Calculated properties

r2SCAN meta-GGA predicts that CaF$_6$LiY (No. 143) (remark: without LO-TO splitting) has a highest Γ-point phonon frequency of 443 cm^-1.
LDA (VWN) gives Co$_3$GaMg$_2$ (No. 166) (under biaxial strain of -1% in the (0001) plane) a net spin moment of 0.57 μB per atom.
Tersoff (force field) predicts that Ge$_7$Si (No. 115) (under uniaxial strain of -3% in the [110] direction) (remark: without LO-TO splitting) has a highest Γ-point phonon frequency of 435 cm^-1.
r²SCAN+rVV10 gives FeCr2S4 (C2/m) an average volume per atom of 13.4 A^3/atom. In the lab, FeCr2S4 (Fd-3m) shows a volume of 17.83 Å³/atom (diffraction).
DFT (PBEsol) predicts that Fe4Al3 (I4/mmm) (+4.5% uniaxial strain along [001], other dimensions held) has a net spin moment of 1.10 μB per atom.
r2SCAN meta-GGA predicts that KRbAuBr3Cl (Pm) (remark: without LO-TO splitting) has a highest Γ-point phonon frequency of 233 cm^-1.
AM05 predicts that Mg3Pt2Au (P4/mmm) (-0.75% biaxial strain in the (110) plane) has an electronic density of states near the Fermi level (within about 0.2 eV) of 0.240 states/eV per atom, an E(ε) − E(0) of 1.114 meV atom⁻¹ and an avg. in-plane stress (+ = tension) of -1.447 GPa.
r2SCAN meta-GGA gives Fe2CoGe (C2/m) an average volume per atom of 12.2 A^3/atom.
HSE06 hybrid DFT predicts that beta-BaO$_8$P$_2$Zr has a formation enthalpy of -2.98 eV per atom.
MS2 gives AsMo (No. 187) an electronic density of states near the Fermi level (within about 0.2 eV) of 0.437 states/eV per atom and a mean magnitude of the group velocity on the Fermi surface of 5.540 10⁵ m/s.
r2SCAN meta-GGA gives KNaNb$_2$O$_6$ (No. 160) an average volume per atom of 12.7 A^3/atom.
optPBE-vdW predicts that GaNRuSr$_2$ (No. 123) has an electronic density of states near the Fermi level (within about 0.2 eV) of 0.455 states/eV per atom.